Simulation summary

With HSE06, we obtain for Co4GaY in F-43m, No. 216 (ε = -3% along [001], all other strain components zero) a softest optical mode frequency at q = 0 (negative if unstable) of 104.9 cm^-1.

With vdW-DF-C09, we obtain for F8MoOW in Cm, No. 8 a net spin moment of 0.18 Bohr magnetons per atom.

Calculations on BiO4V in C2/m, No. 12 with PBEsol yield a softest optical mode frequency at q = 0 (negative if unstable) of -72.97 cm^-1, a direction-averaged optical dielectric constant of 5.282 and a static refractive index n(0) averaged over directions of 2.298. In experiments on BiO4V (phase not stated), the refractive index is 2.45 (single crystal, at 670 nm, mean refractive index).

With PBEsol, we obtain for Bi2CaS4 in Cmcm, No. 63 (remark: without LO-TO splitting) a top zone-centre optical mode of 292 cm^-1.

With HSE06, we obtain for Cu2ZnGeTe3S in Cm (+3.6% uniaxial strain along [010]) a calculated band gap of 0.53 eV.

Calculations on Hf2PdSi2 in Immm, No. 71 with r²SCAN yield a cell volume per atom of 16.5 Å³/atom.

Calculations on AgAl4CuIr2 in C222, No. 21 with HSE06 yield a Debye temperature from elastic wave velocities of 447.5 K.

With PBEsol, we obtain for orthorhombic MgN2Si (-0.8% equibiaxial strain in (001)) an εs of 8.6. Experiment gives unstrained MgN2Si (Pna21) a static permittivity of 10 (powder).

Calculations on BiIS in P3m1, No. 156 with AFQMC yield a cohesive energy of the solid of 2.769 eV atom⁻¹.

With LDA, we obtain for Ca2Co3Au in R-3m (-1% biaxial strain in the (10-10) plane) a net spin moment of 0.61 Bohr magnetons per atom.

With optB88-vdW, we obtain for BaSi in Cmcm, No. 63 a DOS within ~0.2 eV of EF of 0.325 states/eV per atom.

Calculations on AgCu in P6_3/mmc, No. 194 with BEEF-vdW yield a cell volume per atom of 18.0 Å³/atom.

With SevenNet-l3i5 (machine-learned potential), we obtain for InOSr3 in Pm-3m, No. 221 (remark: without LO-TO splitting) a top zone-centre optical mode of 231 cm^-1.

With HSE06, we obtain for HgZn2CdSSe3 in Cm (+1.5% biaxial strain in the (001) plane) a cell volume per atom of 25.5 Å³/atom.

Calculations on CuAgGa2Se2Te2 in P1 with r²SCAN yield a harmonic mean of the directional hole effective masses of 0.191 m₀.

With r²SCAN, we obtain for S5SeW2Zr in Cm, No. 8 (remark: doubtful: it includes the strain energy of another functional's geometry) a heat of formation of -0.99 eV atom⁻¹.

With PBEsol, we obtain for AuCuPt2 in P4mm, No. 99 a room-temperature resistivity of 8.3 micro-ohm cm.

Calculations on ordered Ta0.5Nb0.5Mo in P4/mmm, No. 123 with rSCAN yield a cell volume per atom of 16.6 Å³/atom.

Calculations on As2Mg in I4_122, No. 98 (pressurized to 2 GPa) with HSE06 yield a calculated smallest direct gap of 1.545 eV.

Calculations on Al2CdSeTe3 in P1, No. 1 (+1.5% strain applied along the [010] axis) with HSE06 yield a calculated band gap of 2.46 eV.

With LDA, we obtain for BaCuIn3 in I-4m2, No. 119 a DOS within ~0.2 eV of EF of 0.422 states/eV per atom.

Calculations on A15 IrV3 ([001]–[110] shear strain: +0.75%) with r²SCAN yield a softest optical mode frequency at q = 0 (negative if unstable) of 138.3 cm^-1.

With PBEsol, we obtain for L21 InPt2Sc a DOS within ~0.2 eV of EF of 0.447 states/eV per atom, a Fermi velocity averaged over the Fermi surface of 7.415 10⁵ m/s, a ħω_p (directional average) of 6.238 eV and a bulk resistivity × MFP, directional mean of 9.687 10⁻¹⁶ Ω m².

With r²SCAN, we obtain for Hf2OS in P6_3/mmc, No. 194 a heat of formation of -1.82 eV atom⁻¹.